Calculated properties

CaMgNH [I-4m2, no. 119] by PBE0@PBE -> calculated E_gap 3.26 eV
zinc-blende GaBi [F-43m], +0.8% uniaxial strain along [001] by PBEsol+D3(BJ) -> calculated E_gap 0.00 eV
Cu2Al3 [Immm, no. 71], +1.6% strain along the [100] axis, no transverse cell relaxation by PW91 -> calculated E_gap 0.00 eV
Bi2In2As3Br3, freestanding sheet by DFT-LDA -> calculated E_gap 0.43 eV
Hf2VN3 [Immm, no. 71], in the ferromagnetic phase by HSEsol -> calculated E_gap 0.00 eV
IrSb3 [Im-3], on the lattice of CoSb3 by GGA-PBE -> calculated E_gap 0.41 eV
Pb2ZrSnO6 [I4mm, no. 107] by GGA-PBE -> calculated E_gap 2.36 eV
WMo2 [P-3m1], +2.4% uniaxial strain along [0001], other dimensions held by DFT-LDA -> calculated E_gap 0.00 eV
CdZnTe2 [P3m1] by SCAN -> calculated E_gap 1.08 eV
Nb2Ti3W3N8 [P3m1, no. 156], +2% isotropic strain within the (0001) plane by DFT-LDA -> calculated E_gap 0.00 eV
NbMoS3 [P21/m, no. 11] by rSCAN -> calculated E_gap 0.00 eV
ScInSiGeO7 [C2, no. 5], C2 ordering, 100% unlike pairs by r2SCAN0 -> calculated E_gap 6.29 eV
HfO2 [P42/nmc, no. 137], -2% isotropic strain within the (110) plane by GW (G₀W₀@PBE) -> calculated E_gap 6.19 eV; vs measured: unstrained HfO2 (amorphous): band gap = 5.7 eV (electron energy loss spectroscopy)
LiNiO2 [P4/mmm, no. 123], under biaxial strain of +1.5% in the (110) plane, other dimensions fixed by GGA-PBE -> calculated E_gap 0.00 eV; vs measured: unstrained LiNiO2 (R-3m): band gap = 0.4 eV (powder)
Ga2AlN3 [P3m1, no. 156] by GGA-PBEsol -> calculated E_gap 2.34 eV; vs measured: Ga2AlN3 (alloy, P63mc): band gap = 4.09 eV (film, photoluminescence peak)
HgSiN2 [I-42d, no. 122], under 2.5 GPa by DFT-LDA -> calculated E_gap 1.20 eV
ZrSiO4 [P63mc, no. 186], +2% isotropic strain within the (0001) plane by GGA-PBEsol -> calculated E_gap 5.29 eV; vs measured: unstrained ZrSiO4 (body-centred tetragonal, I41/amd): band gap = 6.5 eV (approximate experimental value)
Sr2TiSnO6 [I4/m], at 6 GPa by DFT-LDA -> calculated E_gap 3.26 eV
CuSbTe2 [R3m, no. 160], under 6 GPa by WC -> calculated E_gap 0.00 eV
GaAlNP [Cm] by HSE06@PBE -> calculated E_gap 0.92 eV
beta-SiC, +1.5% strain along the [110] axis, no transverse cell relaxation by GW (G₀W₀@PBEsol) -> calculated E_gap 2.15 eV; vs measured: unstrained SiC (3C, F-43m): band gap = 2.4 eV (300 K)
Ru2Cl3Br3 [Amm2], +3% uniaxial strain along [100] by r2SCAN+rVV10 -> calculated E_gap 0.00 eV
InGa5N6 [Cm, no. 8] by HSE06@PBE -> calculated E_gap 2.21 eV
ordered ZnS0.5Se0.5 [R3m, no. 160], uniaxial [0001] strain of -1.2% by GGA-PBE -> calculated E_gap 1.32 eV